W2CoB2 (Immm): calculated and measured properties

### Volume
| source | value | notes |
|---|---|---|
| expt. | 10.26 Å³/atom | diffraction |
| MACE-MPA-0 (machine-learned potential) | 10.41 Å³/atom | calculated |
| DFT-LDA | 9.896 Å³/atom | calculated |
| PET-OMAD-S (machine-learned potential) | 10.09 Å³/atom | calculated |
| PET-MAD-S 1.6 (machine-learned potential) | 10.19 Å³/atom | calculated |
| r²SCAN+rVV10 | 10.1 Å³/atom | calculated |
| PET-OMat-S (machine-learned potential) | 10.33 Å³/atom | calculated |
| DFT (PBE) | 10.34 Å³/atom | calculated |
| DFT (PBEsol) | 10.1 Å³/atom | calculated |
| DFT (r2SCAN) | 10.16 Å³/atom | calculated |